When SrSe4 in C2/c is calculated with DFT (LDA), the theoretical minimum direct band gap is 0.503 eV. We ran DD-RSH-CAM on BeCd3Te4 in Amm2 and found that its theoretical minimum direct band gap is 2.068 eV. Experiment gives ScVO4 (I41/amd) an optical gap of 3.49 eV (77 K, lowest band of the luminescence excitation spectrum). When scheelite-type ScVO4 in I41/a is calculated with DFT (LDA), the theoretical minimum direct band gap is 2.415 eV. When ordered KLiCdSe1.5S0.5 in C2 (on the lattice of Rb2Li2Cd2Se3S) is calculated with HISS+SOC, the theoretical minimum direct band gap is 2.756 eV. Experiment gives unstrained SnS2 (CdI2 type (C6), P-3m1) a smallest direct gap of 2.88 eV (direct transition, optical absorption). When 4H-SnS2 in P63mc (+5.4% shear strain between [0001] and [1-100]) is calculated with GW (G0W0@r2SCAN), the theoretical minimum direct band gap is 2.752 eV. When K2SrSiO4 in I-42m is calculated with DFT (LDA), the theoretical minimum direct band gap is 3.306 eV. When ordered AlAs0.2Sb0.8 in R3m is calculated with GAM, the theoretical minimum direct band gap is 0.351 eV. When LuSe2 in C2/m is calculated with hybrid DFT (HSE06), the theoretical minimum direct band gap is 2.376 eV. When Cd3HgS2Se2 in R3m (+1.12% shear strain between [0001] and [11-20]) is calculated with hybrid DFT (HSE06), the theoretical minimum direct band gap is 0.979 eV, the strain-induced change in total energy is 0.160 meV per atom and the τ_shear is 0.168 GPa. Experimentally, unstrained CuInS2 (I-42d) has a band gap of 1.56 eV (powder, optical transmission). We ran LC-ωPBE on CuAu-ordered CuInS2 in P-4m2 (+3% biaxial strain in the (110) plane, other dimensions held) and found that its theoretical minimum direct band gap is 6.057 eV, its strain-induced change in total energy is 18.69 meV per atom and its mean biaxial stress (tension positive) is 4.501 GPa. When NS2O in P-1 (at 2 GPa) is calculated with DD-r2SCANH, the theoretical minimum direct band gap is 3.998 eV. When In7PAs6 in R3m is calculated with hybrid DFT (HSE06), the theoretical minimum direct band gap is 0.488 eV. We ran evGW@r2SCAN on Mg2TaN3 in Cmc21 and found that its theoretical minimum direct band gap is 5.112 eV. When Ge5Si7 in P3m1 is calculated with HISS, the theoretical minimum direct band gap is 1.899 eV. We ran hybrid DFT (HSE06) on GaPSSe3 in P1 and found that its theoretical minimum direct band gap is 2.950 eV. When ordered PbZnS0.5Se1.5 in Pm is calculated with hybrid DFT (HSE06), the theoretical minimum direct band gap is 0.982 eV. We ran hybrid DFT (HSE06) on CuAl3As2S2 in P-4m2 and found that its theoretical minimum direct band gap is 2.330 eV. Experimentally, Ta2O5 (Amm2) at ambient pressure has a band gap of 4.0 eV (powder, diffuse reflectance). When tantalum(V) oxide (Ta2O5) in Pmmn (at 5 GPa) is calculated with PBE0, the theoretical minimum direct band gap is 4.951 eV. When scheelite-type strontium molybdate(VI) is calculated with hybrid DFT (HSE06), the theoretical minimum direct band gap is 5.247 eV. We ran HLE16 on ordered K0.5Na0.5TlI2 in P2/m (+3% uniaxial strain along [100]) and found that its theoretical minimum direct band gap is 4.410 eV. Experimentally, In0.5Ga0.5N (alloy, wurtzite, P63mc) has a band gap of 1.75 eV (film, 295 K, optical absorption). We ran hybrid DFT (HSE06) on ordered In0.5Ga0.5N in R3m (at 4 GPa) and found that its theoretical minimum direct band gap is 1.356 eV. We ran DFT-PBEsol on sodium iodate (NaIO3) in Pmn21 and found that its theoretical minimum direct band gap is 2.068 eV. We ran r2SCAN+D4 on In2Al3N5 in R3m (at 20 GPa) and found that its theoretical minimum direct band gap is 1.567 eV. We ran sX-LDA on nitrogen(IV) oxide (NO2) in P-1 (at 8 GPa) and found that its theoretical minimum direct band gap is 3.662 eV.